DFT results

PET-MAD-S 1.6+D3(BJ) (machine-learned potential) gives PbSiP2 [#160] an elastic stiffness coefficient c11 of 94.56 GPa, an elastic stiffness coefficient c12 of 25.63 GPa, an elastic stiffness coefficient c13 of 3.35 GPa, an elastic stiffness coefficient c33 of 29.73 GPa and an elastic stiffness coefficient c44 of -1.11 GPa.
r²SCAN gives a sheet of SnVS2Se2 (on the lattice of SnHfS2Se2) a magnetic moment per atom of 0.15 μB per atom.
r2SCAN0 predicts that wurtzite GaN [P63mc] has a computed electronic band gap of 4.23 eV. As measured, it has a band gap of 3.4 eV (wurtzite, at Γ).
PBEsol predicts that SnSi9 [I-4m2] (-0.5% uniaxial strain along [001]) (remark: without LO-TO splitting) has an ω_max(Γ) of 492 cm⁻¹.
PBE predicts that zinc-blende CdTe [F-43m] has a bulk modulus K of 35 GPa. As measured, it has a bulk modulus of 42.4 GPa (zincblende).
r²SCAN predicts that η2-AlCu [C2/m] (+1.5% uniaxial strain along [001]) has a mean density of states in a window of roughly ±0.2 eV centred on EF of 0.196 states/eV per atom, an elastic strain energy of 1.513 meV per atom and a σ (uniaxial, tension positive) of 2.511 GPa.
PET-OMat-S (machine-learned potential) gives ZrO2 [#137] a G_Hill of 58.32 GPa, a Young's modulus E in the Hill approximation of 156.9 GPa, an elastic stiffness coefficient c11 of 348.4 GPa, an elastic stiffness coefficient c12 of 207.1 GPa, an elastic stiffness coefficient c13 of 55.63 GPa and an elastic stiffness coefficient c33 of 256.0 GPa. In the lab, it shows a Young's modulus of 214 GPa (tetragonal, ceramic, unirradiated, near-surface layer, nanoindentation). In the lab, ZrO2 (monoclinic, P21/c) shows a shear modulus of 96.3 GPa (polycrystal, 298 K).
r²SCAN gives HfSn3O8 [Cmmm] a harmonic mean of the directional hole effective masses of 1.572 m0.
PBE gives Ba2ZrTiO6 [#25] (biaxially strained by -3% in the (001) plane, cell otherwise fixed) (remark: doubtful) a harmonic mean of the directional hole effective masses of 1.213 m0.
rigid-ion Morse (force field) gives ScAl3O6 [#146] a lowest optical phonon frequency at Γ (imaginary shown as negative) of 238.7 cm⁻¹.
LAK predicts that KLaTi2O6 [#38] has a computed electronic band gap of 2.72 eV.
PBE predicts that Ba4Ni5P5 [#63] has a maximum spin magnetic moment on a single atom of 0.000 μ_B.
GFN1-xTB (tight binding) gives SnSi3Ge4 [#25] (biaxially strained by +2% in the (001) plane, cell otherwise fixed) (remark: without LO-TO splitting) an ω_max(Γ) of 316 cm⁻¹.
PBE predicts that TaNbCN [#31] has a volume per atom of 11.2 Å³ per atom.
PBE gives ferroelectric LiTaO3 [R3c] (+1.2% biaxial strain in the (0001) plane) a lowest optical phonon frequency at Γ (imaginary shown as negative) of 130.5 cm⁻¹, a mean electronic dielectric constant ε∞ of 5.071, a n_avg (long-wavelength limit, mean over directions) of 2.252 and a signed birefringence (nε − nω) of 0.003. Experiment gives unstrained LiTaO3 (R3c) an electronic permittivity of 4.527 (single crystal, along c, 300 K, polarized infrared reflectivity), a refractive index of 2.175 (single crystal, at 589 nm) and a size of the birefringence of 0.002 (stoichiometric, negative sign).
PET-OMAD-S (machine-learned potential) gives CaCdMg10 [#191] a formation energy per atom of 0.09 eV atom⁻¹.
PBE predicts that Cs3GaP2 [#15] has a volume per atom of 47.1 Å³ per atom. Experiment gives Cs3GaP2 (P21/c) a volume of 37.64 Å³/atom (diffraction).
PBEsol predicts that α-quartz GeO2 [#154] has an electron band mass of 0.40 m0.
r²SCAN predicts that Ta2NbSi6 [C222] (+1.2% uniaxial strain along [010]) has a mean density of states in a window of roughly ±0.2 eV centred on EF of 0.318 states/eV per atom.
r²SCAN predicts that TiSn2Si3O12 [#3] (-1% equibiaxial strain in (100)) has a computed electronic band gap of 4.03 eV.
r²SCAN gives Ga3N2P [P3m1] a formation energy per atom of -0.37 eV atom⁻¹.
HSE06 gives YSc2InN4 [R-3m] (-1.2% uniaxial strain along [0001]) a computed electronic band gap of 1.76 eV.
PBE predicts that K2NiGaAs2 [#64] has a maximum spin magnetic moment on a single atom of 0.000 μ_B.
PBE+U predicts that Rb2MnSe2O6 [#166] has a maximum spin magnetic moment on a single atom of 4.640 μ_B.
SevenNet-l3i5 (machine-learned potential) predicts that LuScSi2O7 [#5] (-2.25% strain along the [100] axis, no transverse cell relaxation) has an elastic strain energy of 5.768 meV per atom and a σ (uniaxial, tension positive) of -6.809 GPa.
HSE06 gives MnCl2 [#12] (+2.4% equibiaxial strain in (001)) a maximum spin magnetic moment on a single atom of 4.562 μ_B.
r²SCAN predicts that In4Ga2P3As3 [#8] has an electron band mass of 0.05 m0.
PBE predicts that Na4CaCS [#187] (under +4.5% shear between [11-20] and [0001]) has an elastic strain energy of 0.955 meV per atom and a shear component of the stress tensor of 0.214 GPa.
rigid-ion Morse (force field) gives clinoenstatite-type MgGeO3 (+3.6% strain along the [001] axis, no transverse cell relaxation) an elastic strain energy of 7.530 meV per atom and a σ (uniaxial, tension positive) of 5.464 GPa.
SevenNet-l3i5 (machine-learned potential) predicts that MgHgS2 [R3m] has an elastic stiffness coefficient c44 of 13.64 GPa, an isotropic Poisson ratio (VRH) of 0.355, a longitudinal acoustic velocity (polycrystalline average) of 3.766 km s⁻¹, a transverse sound velocity vt of the polycrystalline aggregate of 1.786 km s⁻¹ and a Debye characteristic temperature from elastic data of 204.3 K.
PBE predicts that SrMgHfZrO6 [#25] has a computed direct band gap of 3.329 eV.
PBE gives TiTaO4 [#65] a volume per atom of 11.5 Å³ per atom.